{"formula": "6H-SiC", "sg": "P63mc", "case": "+1.5% biaxial strain in the (0001) plane, other dimensions held", "xc": "PBEsol+D3(BJ)", "theoretical lowest direct band-gap energy E_dir [eV]": 3.026, "measured": "unstrained SiC (3C, F-43m): smallest direct gap = 6.0 eV (298 K)"}
{"formula": "cubic PbTiO3", "sg": "Pm-3m", "case": "started as Pm-3m", "xc": "SCAN", "volume per atom [Å^3/atom]": 12.2, "measured": "PbTiO3 (P4mm): volume = 12.68 Å³/atom (298 K, diffraction)"}
{"formula": "W₂Mo₂STe₇", "sg": "Pm", "case": "-1% uniaxial deformation along [100]", "xc": "HSE06@PBE", "theoretical lowest direct band-gap energy E_dir [eV]": 1.239}
{"formula": "K₂ReF₄Cl₂", "sg": "P4/mmm", "case": "at 6 GPa", "xc": "vdW-DF-cx", "DOS within ~0.2 eV of EF [states/eV per atom]": 0.449, "spin polarization near the Fermi level [%]": -20.18, "largest local spin magnetic moment μ_spin [μ_B]": 2.079}
{"formula": "wurtzite gallium phosphide", "sg": "P6₃mc", "case": "-1.5% biaxial strain in (0001), no Poisson relaxation", "xc": "RPBE", "remark": "doubtful", "electron band mass [mₑ]": 0.34, "measured": "GaP (F-43m): electron mass = 0.25 m_e (n-type, cyclotron mass, B along [100], pulsed-field cyclotron resonance)"}
{"formula": "Pb₂CuIn", "sg": "P4/mmm", "xc": "vdW-DF-C09", "DOS within ~0.2 eV of EF [states/eV per atom]": 0.404, "average band velocity magnitude at EF [10⁵ m/s]": 9.775}
{"formula": "Sn4S2TeSe", "sg": "Pm", "case": "-1.2% biaxial strain in the (001) plane", "xc": "LDA", "remark": "doubtful: the k-points may have missed a band edge, or a crossing of bands", "electron band mass [mₑ]": 0.39}
{"formula": "W2Mo", "sg": "Fmmm", "case": "-3% uniaxial strain along [100]", "xc": "GGA-PBE", "unit cell dimension a [Å]": 3.081, "lattice parameter b [Å]": 4.543, "lattice parameter c [Å]": 13.58, "ρ [g cm⁻³]": 16.21, "mean nearest-neighbour distance [Å]": 2.733, "smallest first-neighbour distance of tungsten [Å]": 2.733}
{"formula": "GdNiSb", "sg": "F-43m", "xc": "GGA-PBEsol", "ρ [g cm⁻³]": 8.928, "mean nearest-neighbour distance [Å]": 2.732, "unit cell dimension a [Å]": 6.310, "mean distance between the gadolinium site and the 4 closest atoms [Å]": 2.732, "measured": "a = 6.324 Å (powder)"}
{"formula": "TaReMo₂P₄", "sg": "Pmm2", "xc": "GGA-PBEsol", "remark": "doubtful: it includes the strain energy of another functional's geometry", "enthalpy of formation [eV atom⁻¹]": -0.67}
{"formula": "EuTiO3", "sg": "I4/mcm", "case": "-1.2% biaxial strain in the (001) plane", "xc": "LDA", "remark": "doubtful", "DOS within ~0.2 eV of EF [states/eV per atom]": 0.742, "spin polarization near the Fermi level [%]": 70.96}
{"formula": "In5AlN6", "sg": "P31m", "xc": "LDA", "volume per atom [Å^3/atom]": 14.2}